{"compound": "monoclinic Zr3Cd2O8", "space_group": "C2/m", "system": "-0.8% uniaxial strain along [001]", "method": "r²SCAN", "remark": "without LO-TO splitting", "highest Γ-point phonon frequency [cm^-1]": 659}
{"compound": "GaNbO4", "space_group": "P2/c", "method": "r²SCAN", "remark": "without LO-TO splitting", "highest Γ-point phonon frequency [cm^-1]": 826}
{"compound": "tetragonal B2PN", "space_group": "P-4m2", "method": "PBEsol", "remark": "without LO-TO splitting", "highest Γ-point phonon frequency [cm^-1]": 910}
{"compound": "orthorhombic MoCr2Nb2Ta", "space_group": "Cmmm", "system": "+1.2% biaxial strain in the (010) plane", "method": "CHGNet 0.3.0 (machine-learned potential)", "remark": "without LO-TO splitting", "highest Γ-point phonon frequency [cm^-1]": 246}
{"compound": "cubic Ga3Ca", "space_group": "Pm-3m", "method": "PBEsol+D3(BJ)", "remark": "without LO-TO splitting", "highest Γ-point phonon frequency [cm^-1]": 252}
{"compound": "ScCuSn", "space_group": "P63mc", "method": "HSE06", "remark": "without LO-TO splitting", "highest Γ-point phonon frequency [cm^-1]": 259}
{"compound": "Al2Ga2PAs3", "space_group": "Pmm2", "method": "PET-OMAD-S (machine-learned potential)", "remark": "without LO-TO splitting", "highest Γ-point phonon frequency [cm^-1]": 408}
{"compound": "zinc-blende BeS", "space_group": "F-43m", "system": "+2% biaxial strain in the (110) plane", "method": "PBEsol", "remark": "without LO-TO splitting", "highest Γ-point phonon frequency [cm^-1]": 562}
{"compound": "CdO", "space_group": "P63mc", "method": "LDA", "remark": "without LO-TO splitting", "highest Γ-point phonon frequency [cm^-1]": 472, "experimental value": "CdO (rocksalt, Fm-3m): highest zone-centre phonon 262 cm⁻¹ (infrared measurements)"}
{"compound": "monoclinic RuAsSe", "space_group": "P21/c", "method": "PBEsol", "remark": "without LO-TO splitting", "highest Γ-point phonon frequency [cm^-1]": 311}
{"compound": "tetragonal InLa2SrN", "space_group": "P4/mmm", "method": "PBEsol", "remark": "without LO-TO splitting", "highest Γ-point phonon frequency [cm^-1]": 272}
{"compound": "monoclinic disilver carbonate", "method": "PBEsol", "remark": "without LO-TO splitting", "highest Γ-point phonon frequency [cm^-1]": 1496}
{"compound": "trigonal Ag2RbFrTe2", "space_group": "P-3m1", "system": "+3.38% shear strain between [11-20] and [1-100]", "method": "PBEsol", "remark": "without LO-TO splitting", "highest Γ-point phonon frequency [cm^-1]": 141}
{"compound": "monoclinic MoNb3W4", "space_group": "Cm", "system": "+1.5% biaxial strain in the (001) plane, other dimensions held", "method": "PET-MAD-S 1.6 (machine-learned potential)", "remark": "without LO-TO splitting", "highest Γ-point phonon frequency [cm^-1]": 218}
{"compound": "Ta2V2WMo", "space_group": "P4mm", "method": "r²SCAN", "remark": "without LO-TO splitting", "highest Γ-point phonon frequency [cm^-1]": 285}
{"compound": "rhombohedral BiYb2Te", "space_group": "R-3m", "method": "PBEsol", "remark": "without LO-TO splitting", "highest Γ-point phonon frequency [cm^-1]": 121}